Simulation summary

Compound  Space group  System  Method  Remark  Result  observed
rhombohedral Bi$_{2}$Te$_{3}$  R-3m, No. 166  -  rev-vdW-DF2  -  V/N 36 A^3/atom  volume = 33.87 Å³/atom (diffraction)
HfPtAg2  I4/mmm  -  MACE-MPA-0 (machine-learned potential)  -  lowest ω$_{opt}$(Γ) (< 0 if imaginary) 96.94 cm^-1  -
2H-WS$_{2}$  P6$_{3}$/mmc, No. 194  at 4 GPa  rev-vdW-DF2  without LO-TO splitting  top zone-centre optical mode 443 cm^-1  WS2 (P63/mmc) at ambient pressure: highest zone-centre phonon = 438.3 cm⁻¹ (powder, 300 K, infrared reflectance)
HfSnPtSe$_{6}$  Cm, No. 8  -  r2SCAN  -  directional harmonic mean hole mass ⟨1/m$_{h}$*⟩⁻¹ 0.536 m_0  -
Mn$_{2}$CoSn  F-43m, No. 216  [111] axis strained uniaxially by -1.2%  optB88-vdW  -  calculated E$_{gap}$ 0.0 eV  -
MgCaO$_{2}$  R-3m, No. 166  (0001) biaxial strain, ε$_{∥}$ = -2.4%, ε$_{⊥}$ = 0  r2SCAN+D3(BJ)  -  lowest ω$_{opt}$(Γ) (< 0 if imaginary) 238.1 cm^-1; ⟨ε$_{∞}$⟩ 3.385; direction-averaged n(0) 1.840; refractive index difference n$_{e}$ − n$_{o}$ 0.011  -
Cd$_{2}$Fe$_{3}$Si  R-3m, No. 166  -  HSE06  -  DOS within ~0.2 eV of E$_{F}$ 0.263 states/eV per atom; spin polarization near the Fermi level -48.25 %; maximum atom-resolved spin moment 2.999 μ_B  -
TiFeNiAl  F-43m, No. 216  +4.5% equibiaxial strain in (001)  WC  -  DOS within ~0.2 eV of E$_{F}$ 0.711 states/eV per atom; Fermi-surface average of v$_{F}$ 2.750 10⁵ m/s; spin polarization near the Fermi level 4.03 %; maximum atom-resolved spin moment 0.489 μ_B  -
NbHfC  P3m1, No. 156  cell parameters taken from NbWC  r2SCAN  -  calculated E$_{gap}$ 0.0 eV  -
CaSnTe2  P4/mmm  -  PBEsol  -  incompressibility 44 GPa  -
Ba$_{2}$Au  I4/mmm, No. 139  -  HSE06  -  DOS within ~0.2 eV of E$_{F}$ 0.777 states/eV per atom; Fermi-surface average of v$_{F}$ 4.781 10⁵ m/s  -
Ba$_{2}$PtZnN  P4/mmm, No. 123  -  PBEsol+SOC  -  calculated E$_{gap}$ 0.0 eV  -